First-principles data

When bulk SnO2 (rutile, P42/mnm) is measured, the band gap is 3.5 eV. With HSEsol, we obtain for rutile tin dioxide(101) (space group P4<sub>2</sub>/mnm) (t<sub>film</sub> = 13.3 Å) a computed smallest valence-to-conduction band gap at the same k-point of 2.248 eV. Calculations on a sheet of WMo2S5Te (space group Cm) (2 layers) with HSE12s yield a computed smallest valence-to-conduction band gap at the same k-point of 1.139 eV and a hole conductivity effective mass (directional harmonic mean) of 1.449 m_0. With HISS, we obtain for SrLaAgSTe2 (space group Cmcm) a computed smallest valence-to-conduction band gap at the same k-point of 2.255 eV. With HSE06, we obtain for Ge<sub>2</sub>HfTiO<sub>6</sub>(11-20) (space group R3m) (t<sub>film</sub> = 8.4 Å) a computed smallest valence-to-conduction band gap at the same k-point of 2.339 eV. Experimentally, MgZnO2 (alloy, P63mc) has a band gap of 4.5 eV (film). Calculations on the (100) surface of MgZnO<sub>2</sub> (magnesium zinc oxide) (space group Pmma) (t<sub>film</sub> = 10.6 Å) with r2SCAN yield a computed smallest valence-to-conduction band gap at the same k-point of 3.042 eV. With TASK, we obtain for the (111) surface of K<sub>2</sub>Po (potassium polonide) (space group Fm-3m) (t<sub>film</sub> = 4.8 Å) (remark: doubtful: the result may have an error that comes from the set-up or the analysis) a computed smallest valence-to-conduction band gap at the same k-point of 3.123 eV. Calculations on PBr<sub>5</sub> (phosphorus pentabromide) (space group Pbcm) with HSE06 yield a computed smallest valence-to-conduction band gap at the same k-point of 2.745 eV. Calculations on the (010) surface of Sc<sub>2</sub>Te<sub>3</sub> (scandium(III) telluride) (space group Immm) (t<sub>film</sub> = 17.3 Å) with HISS yield a computed smallest valence-to-conduction band gap at the same k-point of 1.308 eV. With SCAN, we obtain for Ca<sub>2</sub>TeCl<sub>2</sub> (space group P-3m1) a computed smallest valence-to-conduction band gap at the same k-point of 3.611 eV. Calculations on Sr2GeO4 (space group Fddd) with HISS yield a computed smallest valence-to-conduction band gap at the same k-point of 6.257 eV. Calculations on the (010) surface of Ga6P2As3Sb (space group Cm) (12.0 Å film) with HSE06 yield a computed smallest valence-to-conduction band gap at the same k-point of 1.901 eV. Calculations on the (001) surface of Rb2ZrCl2I4 (space group C2/m) (19.2 Å film) with r2SCAN yield a computed smallest valence-to-conduction band gap at the same k-point of 2.310 eV.